First-principles data

compound, symmetry, case, functional, remark, result, expt.
rhombohedral ordered MgS0.8Se0.2, No. 160, -, LAK, doubtful: it includes the strain energy of another functional's geometry, E_f -1.64 eV atom⁻¹, -
orthorhombic K2MnS2, No. 72, uniaxial strain ε = +1.6% along [100], DFT (LDA), -, magnetic moment 1.00 μB per atom, -
hexagonal TaAlN2, No. 174, -, DFT-PBE, -, density of states within about 0.4 eV of the Fermi energy 0.202 states/eV per atom, -
monoclinic GeSi2O6, No. 5, (001) in-plane biaxial strain of +3%, DFT-PBEsol, -, volume 13.7 Å³ per atom, -
LaNiLi, P-62m, -, DFT-PBEsol, -, density of states within about 0.2 eV of the Fermi energy 0.619 states/eV per atom, -
orthorhombic NbWMo2S8, No. 25, uniaxial strain ε = +2.4% along [100], rev-vdW-DF2, -, density of states within about 0.4 eV of the Fermi energy 0.299 states/eV per atom; strain energy 5.896 meV/atom; tension-positive uniaxial stress 4.423 GPa, -
Ba2LiInO4, P4/mmm, -, DFT-PBEsol, -, E_f -2.11 eV atom⁻¹, -
monoclinic ordered Ge0.25Si0.75, No. 10, -, SevenNet-0 (machine-learned potential), without LO-TO splitting, highest-frequency Γ mode without LO–TO splitting 396 cm⁻¹, "Ge0.25Si0.75 (diamond-type random alloy, Fd-3m): highest zone-centre phonon = 502 cm⁻¹ (film, 300 K, Raman scattering)"
Li3Co2TaO6, C2/m, -, MACE-MPA-0 (machine-learned potential), -, volume 10.0 Å³ per atom, -
orthorhombic ordered NiSi0.25Ge0.75, No. 31, uniaxial strain ε = +3% along [001], DFT-PBEsol, doubtful, strain energy 3.155 meV/atom, -
KO3Cl, R3m, on the lattice of KO3Br, HSE06@PBE, -, calculated band gap 6.89 eV, unstrained KO3Cl (P21/m): band gap = 8.0 eV (reflection and photoemission yield spectra)
Ba3SrTa2O9, P-3m1, -1% biaxial strain in the (11-20) plane, HSE06@PBE, -, calculated smallest valence-to-conduction band gap at the same k-point 5.302 eV, -
CuAu-ordered In0.5Ga0.5Sb, No. 115, -, LAK, -, E_f -0.29 eV atom⁻¹, -
cubic PtCu3, No. 221, lattice parameters set to PtNi3 values, DFT (LDA), doubtful, average electron speed at the Fermi level 5.107 10⁵ m/s, -
MgHf2O5, Cmcm, -2.4% uniaxial strain along [010], SevenNet-0 (machine-learned potential), -, volume 13.4 Å³ per atom, -
tetragonal ordered InP0.5As0.5, No. 115, (100) in-plane biaxial strain of +1%, r2SCAN+D3(BJ), -, calculated smallest valence-to-conduction band gap at the same k-point 0.561 eV, -
trigonal CdZnSSe, No. 156, uniaxial strain ε = -3.6% along [0001], DFT (LDA), -, mean strain normal to the load axis 1.153 %, -
Se, P3121, -, DFT-PBEsol, -, volume 24.0 Å³ per atom, volume = 26.10 Å³/atom (diffraction)
hexagonal BaZrNi10, No. 191, (0001) in-plane biaxial strain of -2%, DFT-PBE, -, a-axis lattice constant 4.806 angstrom; unit-cell edge length c 8.135 angstrom; volumetric mass density 8.320 g/cc; average distance from each atom to its closest neighbor 2.484 angstrom; minimum first-shell coordination distance d_min of Ni 2.402 angstrom; distance from Ni to its farthest first-shell neighbor 2.775 angstrom, -
4H-germanium, -, "under biaxial strain of +2.25% in the (10-10) plane, other dimensions fixed", MACE-MPA-0 (machine-learned potential), without LO-TO splitting, highest-frequency Γ mode without LO–TO splitting 260 cm⁻¹, "unstrained Ge (diamond, Fd-3m): highest zone-centre phonon = 300.7 cm⁻¹ (single crystal, 298 K, Raman scattering)"
orthorhombic MnFeNi2P2, No. 31, -, DFT-PBE, -, magnetic moment 0.53 μB per atom, -
orthorhombic Nb2O5 (niobium pentoxide), No. 25, -, HSE06@PBE, -, calculated band gap 3.26 eV, Nb2O5 (phase not stated): band gap = 3.4 eV (n-type)
tetragonal W2Mo2GeSi7, No. 99, -, DFT-r2SCAN, -, calculated band gap 0.00 eV, -
hexagonal Zr3Al3C5, No. 194, uniaxial strain ε = +1% along [0001], SevenNet-l3i5 (machine-learned potential), -, strain energy 1.017 meV/atom; tension-positive uniaxial stress 2.631 GPa, -
monoclinic MgZnSi2O6, No. 8, "under biaxial strain of +1.5% in the (100) plane, other dimensions fixed", rigid-ion Morse (force field), -, "strain energy 5.879 meV/atom; average in-plane normal stress (+ tensile, − compressive) 5.988 GPa", -
zinc-blende cadmium sulfide, -, "under biaxial strain of -1.5% in the (110) plane, other dimensions fixed", PBEsol+D3, -, calculated smallest valence-to-conduction band gap at the same k-point 0.993 eV, "unstrained CdS (sphalerite, F-43m): band gap = 2.42 eV (298 K)"
orthorhombic ScYAlN3, No. 44, -, DFT (LDA), -, volume 11.2 Å³ per atom, -
orthorhombic CaNi2Ga2Al, No. 63, -, DFT-PBE, -, maximum site-projected spin moment 0.000 Bohr magnetons, -
TiNb2TaC4, P2/m, -, PET-MAD-S 1.6 (machine-learned potential), -, bulk modulus 237 GPa, -
Cs2Cu2TiSe4, P42/mcm, -, DFT (LDA), -, calculated band gap 1.39 eV, -
hexagonal LiCo6P4, No. 187, (11-20) in-plane biaxial strain of -3%, DFT-r2SCAN, -, density of states within about 0.4 eV of the Fermi energy 0.533 states/eV per atom, -
Zr2SnPtTe8, -, sheet, DFT-PBE, -, WF 4.89 eV, -